Simulation summary

When GeSi5 (Pmma) (-2.4% uniaxial strain along [010]) is calculated with GFN1-xTB (tight binding), the strain-induced change in total energy is 5.018 meV atom⁻¹ and the σ (uniaxial, tension positive) is -3.028 GPa. We ran HSEsol on Sr2RuFeO6 (P4/mmm) (under uniaxial strain of +1.5% in the [110] direction) and found that its largest local magnetic moment (spin contribution) is 3.969 Bohr magnetons. We ran PBE on ZrGeO4 (P-4m2) and found that its ΔEf is -2.24 eV/atom. We ran r2SCAN on RuNbO4 (Cmmm) (remark: doubtful: it includes the strain energy of another functional's geometry) and found that its ΔEf is -1.96 eV/atom. We ran HSE06@PBE on zabuyelite (lithium carbonate) (C2/c) (+1.6% isotropic strain within the (001) plane) and found that its calculated min. direct gap is 7.251 eV. In experiments on unstrained Li2CO3 (C2/c), the optical gap is 7.5 eV (roughly, between 7.1 and 7.6 eV by the onset's assumed shape, at 295 K, by reflection electron energy loss spectroscopy). We ran RPBE on Ni2GeSi (P21/m) (-0.8% biaxial strain in the (100) plane) and found that its V/N is 13.2 A^3/atom. When TiNbAlC (P-3m1) (under uniaxial strain of +1.2% in the [0001] direction) is calculated with SCAN, the calculated band gap is 0.00 eV. When Ga2NP (P3m1) (in the unit cell of Ga2NAs) is calculated with PBE+D3, the DOS within ~0.2 eV of EF is 0.099 states/eV per atom. When L12 Pd3Fe (Pm-3m) is calculated with revPBE, the θD^el is 344.7 K. When VHf2NbO8 (Cmm2) is calculated with PBEsol, the ΔEf is -3.05 eV/atom. When V2CrTa3C6 (C2/m) (+2.4% biaxial strain in (100), no Poisson relaxation) is calculated with PBEsol, the average nearest-neighbor distance is 2.151 Å, the minimum first-shell coordination distance d_min of Cr is 2.127 Å and the longest Cr–neighbour distance in the first coordination sphere is 2.158 Å. When AlScInN3 (Imm2) is calculated with PBEsol, the V/N is 10.8 A^3/atom. When lead titanate (R3m) is calculated with PBE, the calculated min. direct gap is 2.491 eV. We ran PBE on Sn3CSi (R3m) and found that its V/N is 24.0 A^3/atom. When CaZrO2I2 (P4mm) (at 2 GPa) is calculated with HSE06@PBE, the calculated min. direct gap is 3.633 eV. We ran AM05 on TaSi3C2Ge2 (Cmm2) and found that its DOS within ~0.2 eV of EF is 0.389 states/eV per atom. We ran PET-MAD-S 1.6 (machine-learned potential) on Al3PAs2 (I-4m2) and found that its minimum optical phonon frequency ω_min at the Γ point (imaginary modes negative) is 97.35 cm⁻¹. When dicalcium nitride (R-3m) is calculated with PBE, the DOS within ~0.2 eV of EF is 0.303 states/eV per atom and the avg. Fermi velocity vF is 4.595 10⁵ m/s. When Hf3Nb3C4 (P3m1) (pressure: 16 GPa) is calculated with SCAN, the DOS within ~0.2 eV of EF is 0.500 states/eV per atom. When In3AlN4 (Pc) is calculated with r2SCAN, the electron effective mass m* is 0.11 m_e. We ran LDA on Ge3Si3N8 (R3) and found that its calculated band gap is 2.93 eV. We ran PBEsol on cubic perovskite ScLaO3 (in the unit cell of ScInO3) and found that its bulk modulus B is 182 GPa. We ran PBEsol on Pb2TeS (R-3m) and found that its unit-cell parameter a is 4.355 Å, its cell parameter along the c axis is 21.30 Å, its density is 8.173 g/cm^3, its average nearest-neighbor distance is 3.028 Å, its minimum first-shell coordination distance d_min of Pb is 2.974 Å and its longest Pb–neighbour distance in the first coordination sphere is 3.189 Å. We ran PBE+D3(BJ) on 1T-TiSe2 (P-3m1) (+3% biaxial strain in the (0001) plane) (remark: without LO-TO splitting) and found that its top zone-centre optical mode is 291 cm⁻¹.